According to DFT-PBEsol, MnFeNi [Imm2] (-1.2% biaxial strain in the (001) plane) (remark: doubtful) has a longest distance from Mn to its first shell of neighbours of 2.515 Å and a strain normal to the (001) plane of 0.823 %.
At the SCAN level, lead zirconate titanate 50/50 (Pb$_{2}$ZrTiO$_{6}$) [P4mm] (remark: doubtful: it includes the strain energy of another functional's geometry) shows an energy relative to the Pmm2 structure of -9.28 meV/atom.
At the DFT-PBE level, Co [I4/mmm] shows a net magnetic moment of 1.71 μB per atom. When Co (hcp, P63/mmc) is measured, the saturation moment per atom is 1.7 μB.
According to DFT-PBEsol, fergusonite yttrium orthotantalate [C2/c] has a shortest distance from Ta to another atom of 1.865 Å.
At the DFT-PBE level, the Lu-Co-Ga compound LuCoGa$_{5}$ [P4/mmm] shows a formation energy of -0.43 eV per atom.
According to PET-OMAD-S (machine-learned potential), As2 Li1 O7 Sc1 [C2] (-1.2% uniaxial strain along [100]) has a volume of 12.6 Å³ per atom.
According to PBE+D3(BJ), ordered AlSe$_{0.75}$S$_{0.25}$ [P3m1] (-1% uniaxial strain along [11-20]) has a volume of 23.6 Å³ per atom.
At the DFT-PBE level, niobium monophosphide (NbP) [I4$_{1}$md] (at 6 GPa) shows a lowest optical phonon at the zone centre (negative if imaginary) of 185.4 cm⁻¹.
At the DFT-PBE level, W$_{5}$MoN$_{6}$ (tungsten molybdenum nitride) [P-6m2] (at 10 GPa) shows a lattice constant a of 2.843 Å, a lattice constant c of 17.30 Å, a density of 15.07 g/cm³, a mean distance to the nearest neighbour of 2.174 Å, a shortest distance from W to its first shell of neighbours of 2.146 Å and a longest distance from W to its first shell of neighbours of 2.193 Å.
At the SevenNet-l3i5 (machine-learned potential) level, Al2TaNbO8 [Cm] (+1.2% biaxial strain in the (010) plane) shows an energy relative to the unstrained cell of 3.585 meV/atom and a mean in-plane stress, positive in tension of 3.845 GPa.
According to SevenNet-0 (machine-learned potential), Mg$_{3}$Co$_{5}$O$_{8}$ (magnesium cobalt oxide) [Pm] (remark: not the ground state) has a volume of 12.3 Å³ per atom.
At the revTPSS level, the Fe-Co-Ni compound FeCo$_{2}$Ni [P4/mmm] (-1% biaxial strain in the (100) plane) shows a density of states within about 0.2 eV of the Fermi level of 0.809 states/eV per atom, a mean Fermi velocity of 3.403 10⁵ m/s, a spin polarisation near the Fermi level of -62.16 % and a largest spin moment on one atom of 2.637 μB.
According to PET-OMat-S (machine-learned potential), ordered Ta$_{0.6}$Nb$_{0.4}$C [R-3m] has a shear modulus (Hill average) of 168.6 GPa, a Young's modulus (Hill average) of 426.9 GPa, an elastic constant C11 of 517.8 GPa, an elastic constant C12 of 178.3 GPa, an elastic constant C13 of 215.3 GPa and an elastic constant C33 of 480.7 GPa.
According to EAM (force field), the Pd-Cu compound Pd$_{3}$Cu [I4/mmm] has a volume of 14.1 Å³ per atom.
At the GFN1-xTB (tight binding) level, Mo4S7Se [Cm] (+0.8% biaxial strain in the (100) plane) (remark: doubtful: it relaxed to a cell whose proportions differ from the given one's by over 8%) shows an energy relative to the unstrained cell of 1.315 meV/atom and a mean in-plane stress, positive in tension of 1.422 GPa.
At the MACE-MPA-0 (machine-learned potential) level, Mn$_{4}$Bi$_{3}$As (manganese bismuth arsenide) [P-6m2] shows a volume of 21.5 Å³ per atom.
At the PET-OMat-S (machine-learned potential) level, cubic BaFeO3 [Pm-3m] shows a bulk modulus of 118 GPa. Measurements on it find a bulk modulus of 120 GPa (powder X-ray diffraction in a diamond-anvil cell to 50 GPa).
At the GFN1-xTB (tight binding) level, W4Se7Te [P3m1] (-2.4% biaxial strain in the (0001) plane) shows a lowest optical phonon at the zone centre (negative if imaginary) of 18.20 cm⁻¹.
At the mBJ level, SrFe2HfO6 [R3] (+3% biaxial strain in the (0001) plane, other dimensions held) shows a largest spin moment on one atom of 4.046 μB.
At the DFT-PBE level, Ba1 O2 Pb1 S1 [P4/mmm] (at 1.5 GPa) shows a change in volume of -2.071 %.
According to MACE-MPA-0 (machine-learned potential), Li2TaNbO6 [R-3] (+2% biaxial strain in the (10-10) plane, other dimensions held) has an energy relative to the unstrained cell of 9.412 meV/atom and a mean in-plane stress, positive in tension of 6.592 GPa.
According to DFT-PBE, Au3 Cl1 Cs1 Sb1 [P3m1] has a mean electron effective mass of 0.22 electron masses.
At the MACE-MPA-0 (machine-learned potential) level, the Fe-Pd-Ni compound Fe$_{2}$PdNi [P4/mmm] shows an elastic constant C44 of 101.4 GPa and a Poisson's ratio (Hill average) of 0.309.
At the DFT-PBE level, ordered Sn$_{0.75}$Si$_{0.25}$Se$_{2}$ [Pmmm] shows a density of states within about 0.4 eV of the Fermi level of 0.387 states/eV per atom.